crystal, space group, system, theory, remark, result, lab value
lithium calcium germanide Li2CaGe, Fm-3m, -, DFT-PBE, -, shear modulus 27 GPa; Young's modulus 65 GPa, -
thallium iron telluride TlFe5Te8, P2, -, r2SCAN+rVV10, the magnetic order is undecided, largest atomic moment 3.48 μB; magnetisation 0.13 T; size of the spin polarisation at Fermi level 44 %; lead of parallel spins over the best other order -315.1 meV per magnetic atom, -
potassium zirconium oxide K2Zr2O5, C2/c, -, DFT-r2SCAN, -, net moment 0.00 μB/atom, -
lithium lanthanum arsenide LiLaAs2, P4/nmm, -, DFT-PBE, -, energy of formation -1.04 eV/atom, -
AgScP2S6, P-31c, -, DFT-r2SCAN, -, volume 22.4 Å³/atom, volume = 21.28 Å³/atom (diffraction)
MgFe2SiO6, P-1, -, DFT-PBE, -, lead of parallel spins over the best other order -367 meV per magnetic atom, -
lithium magnesium iron hydride LiMgFeH7, Pmn21, compare: mixture, LDA against the same mixture, -, energy in LDA above the mixture of its competing phases -38 meV per atom, -
FeCrO(PO4), C2/c, -, r2SCAN+U, -, volume 11.0 Å³/atom, -
rubidium zinc fluoride Rb2ZnF4, Pbam, -, r2SCAN+rVV10, -, net moment 0.00 μB/atom, -
TaI4Br, I4, -, r2SCAN+D4, -, net moment 0.00 μB/atom, -
titanium tin sulfide Ti5Sn2S12, P2/m, nonmagnetic calculation, r2SCAN+rVV10, -, calculated band gap 0.33 eV, -
potassium thulium oxide K3TmO3, C2/m, -, DFT-r2SCAN, -, energy of formation -2.18 eV/atom, -
zinc manganese chloride ZnMnCl4, Fdd2, -, r2SCAN+U+rVV10, -, largest altermagnetic splitting 0.43 eV; mean altermagnetic splitting 0.067 eV; lead of the best altermagnetic order over the best other 2.5 meV per magnetic atom, -
CoFeO(AsO4), C2/c, -, DFT-r2SCAN, -, volume 11.8 Å³/atom, -
EuBO3, P21, -, DFT-r2SCAN, -, volume 11.1 Å³/atom, EuBO3 (P-1): volume = 11.64 Å³/atom (diffraction)
HgZn3 intermetallic, R-3m, -, r2SCAN+rVV10, -, density 9.87 g/cm³; cohesive energy 1.32 eV/atom; states at Fermi level 0.279 per eV per atom, -